1. cubic Nd2Mn2O7 (Fd-3m, #227): DFT (r2SCAN) (remark: 4f levels left out) computed energy gap 1.43 eV
2. orthorhombic NaBaMg2Cl7 (Imma, #74): hybrid DFT (HSE06) computed energy gap 6.23 eV
3. hexagonal LiTaO2 (P-6m2, #187): hybrid DFT (HSE06) computed energy gap 2.63 eV
4. cubic BiBAsO3(BO3) (P2_13, #198): DD-r²SCANH with spin-orbit coupling computed energy gap 5.76 eV
5. orthorhombic Sr3BeO4 (Pbcm, #57): hybrid DFT (HSE06) computed energy gap 5.05 eV
6. Na3OI (Pm-3m): G0W0 with spin-orbit coupling computed energy gap 4.26 eV
7. Ti12O23(O2) (Cm): hybrid DFT (HSE06) computed energy gap 3.90 eV
8. monoclinic Si16C15O (Pm, #6): r²SCANh computed energy gap 0.83 eV
9. trigonal Li3LaN2 (P-3m1, #164): DFT (r2SCAN) computed energy gap 1.84 eV
10. alpha-GeSe (Pnma, #62): vdW-DF3-opt2 computed energy gap 0.60 eV; vs expt.: band gap = 1.08 eV (indirect)
11. β-Ag2MoO4: HSEsol computed energy gap 3.52 eV; vs expt.: optical gap = 3.38 eV (the highest of five samples, the lowest being 3.30 eV, at an unstated temperature, by diffuse reflectance, on a powder)
12. triclinic Ga2Al4CrV4SiO24 (P1, #1): hybrid DFT (HSE06) computed energy gap 2.77 eV
13. tetragonal BeSiAs2 (P-4m2, #115): DFT (r2SCAN) computed energy gap 0.97 eV
14. Heusler Fe2TiSn (Fm-3m): hybrid DFT (HSE06) computed energy gap 0.00 eV
15. Mg10Hg2B18O39 (Cm): hybrid DFT (HSE06) computed energy gap 4.96 eV
16. monoclinic LiCuSnS3 (Cc, #9): DFT (r2SCAN) computed energy gap 0.64 eV